DFT results

1. Ta3Pb (space group Pm-3n), Nb atom occupying a Ta lattice site (Nb_Ta), 1-in-24 replacement: DFT-PBEsol ΔE_sub -0.2 eV
2. GeSi4 (space group Cm), As substituting for Ge (site 2 of 2), 1 in 6: DFT-PBEsol ΔE_sub 0.5 eV
3. Lu2S3 (space group R-3c): AM05 (remark: doubtful: it includes the strain energy of another functional's geometry) heat of formation -2.0 eV/atom
4. rock-salt zinc telluride: DFT-r2SCAN average volume per atom 23 Å3/atom; vs experiment: ZnTe (F-43m): volume 28.22 Å³/atom (diffraction)
5. KAuF4 (space group I4/mcm), neutral F interstitial, 24-atom cell, from the pure elements: PBE+D3(BJ) (remark: doubtful: it includes the strain energy of another functional's geometry) defect formation enthalpy ΔHf 0.3 eV
6. AgCuAl (space group Imm2), neutral Cu vacancy, 27-atom cell, from the pure elements: DFT-r2SCAN defect formation enthalpy ΔHf 0.4 eV
7. W2S3Se (space group Pmn21), freestanding sheet, 2-layer-thick film: DFT-HSE06 calculated bandgap 1.8 eV
8. Al4PBi2Sb (space group I-42m): DFT-HSE06 calculated bandgap 1.1 eV
9. (010) PbHfS3 surface (space group Pnma), 7.6-Å-thick slab: SevenNet-0 (machine-learned potential) surface energy per unit area 0.4 J m-2
10. TiSn3O8 (space group P3m1): SCAN calculated bandgap 3.0 eV
11. Li3Ga2 (space group R-3m), neutral C in an interstitial position (C_i), 35-atom simulation cell: DFT-r2SCAN density of states within about 0.4 eV of the Fermi energy 0.195 states/eV per atom
12. (010) MnP-type palladium monogermanide surface (space group Pnma), 7.0-Å-thick slab: optB86b-vdW density of states within about 0.4 eV of the Fermi energy 0.425 states/eV per atom
13. GaSe (gallium selenide), freestanding sheet: DFT-PBE length of lattice vector a 3.814 Å, thickness between the outermost atoms 4.812 Å
14. Ir2RhAl3 (space group P-3m1): LAK average volume per atom 14 Å3/atom
15. (11-20) wurtzite boron phosphide surface, 4.7-Å-thick slab: DFT-r2SCAN calculated Eg^dir 0.929 eV; vs experiment: BP (F-43m): smallest direct gap 4.25 eV (film, photo- and electroreflectance)
16. HfWS2Se2 (space group P3m1): rev-vdW-DF2 density of states within about 0.4 eV of the Fermi energy 0.178 states/eV per atom